First-principles data

[DFT-PBE] inyoite (CaB3O3(OH)5·4H2O): elastic constant C33 = 50.4 GPa, elastic constant C44 = 16.9 GPa, elastic constant C66 = 15.7 GPa
[DFT-PBEsol] GdFeO3-type YTiO3: elastic constant C33 = 305 GPa, elastic constant C44 = 69.5 GPa, elastic constant C66 = 99.8 GPa
[rVV10] monoclinic NdPO4: elastic constant C33 = 198 GPa, elastic constant C44 = 54.4 GPa, elastic constant C66 = 50.1 GPa
[rVV10] grossular (Ca3Al2Si3O12): elastic constant C33 = 299 GPa, elastic constant C44 = 95.5 GPa, elastic constant C66 = 95.5 GPa [measured: C44 105 GPa (295 K, Brillouin scattering)]